Computed values

According to HSE06 hybrid DFT, a Ge substitutional on Sb (Ge_Sb) in MgP₂Pt₇Sb₂ [C2/m, monoclinic] (substitution level 1/8) has a substitutional energy of 0.6 eV. Experimentally, undoped CaN2Sn (R-3m) has a band gap of 2.3 eV (UV-vis diffuse reflectance). At the HSE06 hybrid DFT level, a C substitutional on N (C_N) in CaN₂Sn [I4̄2d, tetragonal] (substitution level 1/16) shows a theoretical largest gap near EF of 1.742 eV, a theoretical E_gap (HOMO-LUMO) of 1.742 eV, a net μ_spin per cell of 1 μB and a max. atomic spin moment ms of 0.557 μB. According to r2SCAN+SOC, AlCuFe [P4/nmm, tetragonal] has a net magnetic moment μ of 0.8 μB per atom. According to r2SCAN meta-GGA, a neutral Nb vacancy (V_Nb) (site 2 of 3) in Nb₇Rh [R3̄m, rhombohedral] (supercell size: 32 atoms) has a DOS within ~0.4 eV of EF of 0.880 states/eV per atom.